Calculated properties

| Compound | Symmetry | Method | Calculated VBM–CBM gap [eV] | experiment |
|---|---|---|---|---|
| trigonal ScCuS2 | P3m1, no. 156 | HISS+SOC | 2.49 | band gap = 1.8 eV (optical absorption) |